First-principles data

CoNi$_2$Fe$_3$ (P3m1) was studied in PET-OMat-S (machine-learned potential), where its lowest optical-branch frequency at the BZ center (negative for an imaginary mode) equals 146.1 1/cm.

Li2TiWO6 (P4/mmm) was studied in SevenNet-0 (machine-learned potential), where its lowest optical-branch frequency at the BZ center (negative for an imaginary mode) equals -173.7 1/cm.

Within r²SCAN, AlPO$_4$ (I-4) is found to have a lowest optical-branch frequency at the BZ center (negative for an imaginary mode) of 126.9 1/cm, a ⟨ε$_∞$⟩ of 2.093, an orientationally averaged refractive index in the long-wavelength limit of 1.447 and a signed birefringence (n$_ε$ − n$_ω$) of 0.003. In the lab, AlPO4 (P3221) shows an electronic permittivity of 2.32 (in the basal plane, optical value quoted from Weber's handbook). In the lab, AlPO4 (berlinite, P3121) shows a refractive index of 1.524 (at 589 nm).

rock-salt NbC (Fm-3m) (+2.4% equibiaxial strain in (001)) was studied in MEAM (force field), where its lowest optical-branch frequency at the BZ center (negative for an imaginary mode) equals 496.1 1/cm.

CsCl-type AgLa (+2% biaxial strain parallel to (001), zero out-of-plane strain) was studied in GGA-PBE, where its lowest optical-branch frequency at the BZ center (negative for an imaginary mode) equals 86.41 1/cm.

chalcopyrite ZnSnSb$_2$ was studied in MACE-MPA-0 (machine-learned potential), where its lowest optical-branch frequency at the BZ center (negative for an imaginary mode) equals 42.09 1/cm.

ScAl3N4 (P3m1) was studied in GGA-PBE, where its lowest optical-branch frequency at the BZ center (negative for an imaginary mode) equals 119.1 1/cm and its ⟨ε$_∞$⟩ equals 5.287.

Within MACE-MPA-0 (machine-learned potential), KAlNb$_2$O$_6$ (P4/mmm) is found to have a lowest optical-branch frequency at the BZ center (negative for an imaginary mode) of -179.9 1/cm.

rutile SnO$_2$ was studied in DFT-LDA, where its lowest optical-branch frequency at the BZ center (negative for an imaginary mode) equals 52.46 1/cm.

Within PET-OMat-S+D3(BJ) (machine-learned potential), Cd6ZnS7 (I-4m2) is found to have a lowest optical-branch frequency at the BZ center (negative for an imaginary mode) of 33.00 1/cm.

Within GGA-PBEsol, CuAl5Se8 (F-43m) is found to have a lowest optical-branch frequency at the BZ center (negative for an imaginary mode) of 81.68 1/cm.

A sheet of WS2 (+1.5% biaxial strain in its plane) was studied in rVV10, where its lowest optical-branch frequency at the BZ center (negative for an imaginary mode) equals 273.1 1/cm.